At the r²SCAN with spin–orbit coupling level, pyrite-type osmium(IV) oxide (geometry optimized at the r²SCAN level) shows a resistivity–mean free path product, constant-λ approximation of 23.9 ×10⁻¹⁶ Ω m².

According to DFT-HSE06, free-standing 1T-HfSe2 monolayer with P at the Se site has a stable charge state at midgap Fermi level of -1 e, a highest stable charge state of 1 e and a lowest accessible stable charge state q of -1 e.

At the r²SCAN with semicore states level, an O atom (bonded to 1 In, 1 Ga and 1 Zn at 1.92 to 2.03 Å) in amorphous multicomponent oxide with In, Ga and Zn cations in a mole ratio of 1:2:1 (quenched structure 3, no defects) (remark: such values missed their lab check; a learned potential made the glass) shows a ¹⁷O quadrupolar coupling constant C_Q of 3.59 MHz.

According to r²SCAN+rVV10, an antiparallel PtS2 bilayer at the midpoint of the sliding path from AbC AcB to AbC BaC (under +4% biaxial strain, stacking listed bottom to top, anions in uppercase) (remark: not checked against measurements) has a ΔE vs. AbC AcB stacking of 27.42 meV per unit cell and a distance from the top atomic plane of the lower layer to the bottom atomic plane of the upper layer of 2.941 Å.

At the r²SCAN+rVV10 level, the reaction Si-H + H2O → Si-OH + H2 of one molecule with one Si-H bond in Si-rich hydrogenated amorphous silicon nitride (a-SiN:H, 13 at.% H, Si52N56H16 supercell) (at one 1.49 Å bond picked for a low transition state, with the attacked Si bonded to 1 H, 2 N and 1 Si, and the leaving H to 1 Si) (remark: not checked against measurements; the glass is a bond-switching model) shows a ΔE(free molecule + empty glass → pre-reaction complex) of -0.03 eV.

At the rev-vdW-DF2 with spin-orbit coupling level, a 4-layer stack of BN in Ab Ca Ac Ca stacking (stacking sequence read from the bottom up, capital letters denote anions) (remark: not checked against measurements) shows a change in average atomic-site electrostatic potential from layer 1 to layer 2 (numbered from the bottom up) of -105.0 mV, a change in average atomic-site electrostatic potential from layer 2 to layer 3 (numbered from the bottom up) of -2.3 mV and a change in average atomic-site electrostatic potential from layer 3 to layer 4 (numbered from the bottom up) of -28.5 mV.

According to HSE06-D3(BJ)//r²SCAN+rVV10, the reaction O-[C3H9Si]* + RuCpEt(CO)2 → O-Ru(C5H5)(CO)2* + [C3H9Si]Et (RuCpEt(CO)2 = dicarbonyl(cyclopentadienyl)(ethyl)ruthenium) at a full inhibitor layer of (dimethylamino)trimethylsilane (bound by SiMe3(NMe2) + H* → SiC3H9* + C2H7N; 2.8 per nm²) on amorphous SiO2 with 4.1 OH/nm² (slab cell with a surface area of 1.45 nm²) (remark: not checked against measurements; from a constrained structure, not a true saddle; one patch of a glass that a learned potential made; the slab has a lower form) has a transition-state energy referenced to the reactants at infinite separation of 3.45 eV and a barrier height measured from the adsorbed state of 4.07 eV.

According to LC-ωPBE-D3(BJ)/SMD//B3LYP-D4, the splitting of the Si–O linkage of Si(NHSiH3)(OSiH3)(OH)-OSiH3 (a molecular model of silicon oxynitride) by the HF2⁻ anion in aqueous media (explicit solvation by 3 further H2O, 1 mol dm⁻³ etchant, by an associative mechanism) (remark: this method missed its lab check) has a Gibbs free energy of the reactant complex relative to the separated reactants at 25 °C of 21.1 kJ/mol, a ΔG_TS1 relative to the sum of the isolated reactants (Si–F bond making, T = 25 °C) of 50.0 kJ/mol, a free-energy difference at 25 °C (first intermediate, an adduct, minus separated reactants) of 39.4 kJ/mol, a Gibbs free energy change from the separated reactants to the second intermediate, an adduct, at 25 °C of 37.6 kJ/mol, a free energy of the third transition state (Si-O bond breaking) with respect to the isolated reactants at 25 °C of 50.4 kJ/mol and a Gibbs energy ΔG of the post-reactive complex relative to the reactants at infinite separation (25 °C) of 22.3 kJ/mol.

At the rev-vdW-DF2//r²SCAN+rVV10 level, the reaction MoOCl4 → MoCl4* + O* at a full inhibitor layer of butanethiol (bound by BuSH → C4H9S* + ½ H2; 5.9 per nm²) on clean (110) facet of Mo (slab cell with a surface area of 1.54 nm²) (remark: not checked against measurements; the inhibitors move aside, over an unknown barrier) shows an energy change of reaction from isolated reactants to adsorbed products of -1.59 eV.

At the HSE06 on r²SCAN geometries level, an In atom (bonded to 6 O at 2.06 to 2.40 Å) in amorphous In2O3 (defect-free, quenched sample 4) (remark: such values missed their lab check, which had only other elements; a learned potential made the glass; the sign means little, as η is near 1) shows a ¹¹⁵In quadrupolar coupling constant C_Q of 255 MHz.

At the DFT-PBEsol level, Lu3Ni2Ge3 (Cmcm) (structure optimized with r2SCAN, axes chosen so that c > b > a) shows an a-axis ρ₀λ figure of merit in the constant-mean-free-path approximation of 20.9 ×10⁻¹⁶ Ω m², a ρ₀λ product along b (constant mean free path approximation) of 27.3 ×10⁻¹⁶ Ω m², a ρ₀λ product along c (constant mean free path approximation) of 44.1 ×10⁻¹⁶ Ω m² and a ratio λ/⟨σ⟩ of mean free path to direction-averaged conductivity (constant λ) of 28.0 ×10⁻¹⁶ Ω m².

According to RPBE//r²SCAN+rVV10, the reaction N-H* + RuO4 → N-RuO3(OH)* on TiN(111), with a full layer of NH in the places of the next N (0.93 nm² cell) (remark: r2SCAN+rVV10 missed its lab check on barriers; a structure isn't fully relaxed; includes a rearrangement of the surface) has a barrier height measured from the adsorbed state of 0.69 eV.

At the DFT-r2SCAN level, MAX-phase niobium gallium carbide shows a lattice parameter along the a axis of 3.139 Å and a lattice parameter c of 13.553 Å. When Nb2GaC (P63/mmc) is measured, a = 3.13, c = 13.56 Å (powder).

According to r²SCAN+rVV10 on rev-vdW-DF2 geometries, an ordered monolayer of the carboxylic acid C11H5F17O2 (R-COOH → RCOO* + H*, R = 1H,1H,2H,2H-perfluorodecyl, H* on a surface anion) on adsorbate-free monoclinic HfO2(001) surface (coverage 3.79 molecules nm⁻², 1 per surface cell) (remark: not checked against measurements; includes a rearrangement of the surface) has a per-molecule reaction energy ΔEr (from the uncoated surface and gaseous reactant, ΔEr < 0 favorable) of -3.53 eV.

According to rev-vdW-DF2, Ir_2 cluster on 1L-WS2 (minimum-energy configuration found, non-reacted with the surface) (remark: the same calculation in r2SCAN+rVV10 missed its lab check; rests on an intact structure that is metastable against reacting with the surface; the flat form isn't level) has an energy gain per atom on clustering of isolated adatoms (positive if clustering is favourable) of 0.44 eV, a single-atom removal energy, referenced to an isolated adatom on the surface of 0.88 eV, an energy per atom relative to the bulk metal of 4.18 eV and an Eb/n relative to isolated gas-phase atoms (positive = bound) of 3.52 eV.

According to r²SCAN + T-matrix and Boltzmann transport, an Y substitutional in germanium (Ge) (off-centre Y configuration with q = +1, phonon–electron scattering omitted) (remark: this method missed its lab check on dopants that give free carriers; rough, as an atom is too loosely held to be harmonic; sensitive to a small gap between the defect's levels) has a κph (T = 300 K, n_def = 1 × 10¹⁷ cm⁻³) of 59.9 W/(m K), a κ_lat(300 K) at a defect concentration of 1×10¹⁸ cm⁻³ of 57.0 W/(m K), a lattice heat conductivity for 1 × 10¹⁹ defects per cubic centimeter at 300 K of 45.1 W/(m K) and a lattice thermal conductivity (LTC) with 1 × 10^20 defects/cm^3 at T = 300 K of 21.9 W/(m K).